First-principles data

* MnFe2Pd3Ni6 (space group Pmm2), +2.4% biaxial strain in the (001) plane: PET-OMat-S (machine-learned potential) volume 12.6 Å³/atom
* InAl2GaO6 (space group Cm, #8), (001) in-plane biaxial strain of +2%: DFT (PBE) volume 11.2 Å³/atom
* ordered W0.5Mo0.5B2 (space group P-3m1, #164), ordered, space group P-3m1, 0% unlike pairs: DFT (PBEsol) volume 9.0 Å³/atom
* BeTeO4 (space group I-4, #82): DFT (PBEsol) volume 14.9 Å³/atom
* SnO2 (space group P3_221, #154): WC volume 16.9 Å³/atom; vs experiment: SnO2 (P42/mnm): volume 11.92 Å³/atom (diffraction)
* W2TaCN2 (space group P-6m2, #187): DFT (PBE) volume 10.6 Å³/atom
* Ti4IrCu3 (space group P4/mmm): DFT (PBE) volume 14.7 Å³/atom
* InGa2PBi2 (space group I-4m2, #119), +1% [100] uniaxial strain: DFT (PBEsol) volume 29.3 Å³/atom